DFT results

We ran HSE06 on monoclinic GeS2 (space group C2) and found that its atomic volume is 54.3 Å³/atom. When GeS2 (I-42d) is measured, the volume is 22.88 Å³/atom (diffraction).

When orthorhombic Nb3CrMn2AlSi2 (space group Amm2) is calculated with r²SCAN, the enthalpy of formation is -0.42 eV per atom.

We ran r²SCAN on monoclinic SrCuScF6 (space group C2/m) and found that its atomic volume is 13.8 Å³/atom.

When cubic YMnNi4 (space group F-43m) is calculated with r²SCAN, the largest site-resolved magnetic moment is 4.14 Bohr magnetons, the magnetization is 0.80 T, the magnitude of the spin polarisation P at the Fermi energy is 73 % and the energy of the lowest non-ferromagnetic order relative to the ferromagnetic state is 30 meV per magnetic atom.

We ran r²SCAN on Pt4Au5P (space group Amm2) and found that its magnetization M is 0.00 Bohr magnetons per atom.

We ran r²SCAN on hexagonal LiI and found that its magnetization M is 0.00 Bohr magnetons per atom.

When orthorhombic TaOsIr (space group Ama2) is calculated with r²SCAN, the atomic volume is 15.3 Å³/atom.

When orthorhombic Ag2Ir2O5 (space group Cmcm) is calculated with r²SCAN, the theoretical E_gap is 0.11 eV.

We ran HSE06 with spin-orbit coupling on rhombohedral TlSnO3 (space group R-3) and found that its energy gap Eg from HSE06 with spin-orbit interaction is 0.00 eV.

When monoclinic NiIn2Sb3 (space group P2) is calculated with r2SCAN+rVV10, the atomic volume is 28.6 Å³/atom.

When LaTa2NbN6 (space group Pnma) is calculated with r²SCAN, the atomic volume is 13.3 Å³/atom.

When rhombohedral CaZr(BO3)2 (space group R-3) is calculated with r²SCAN, the magnetization M is 0.00 Bohr magnetons per atom.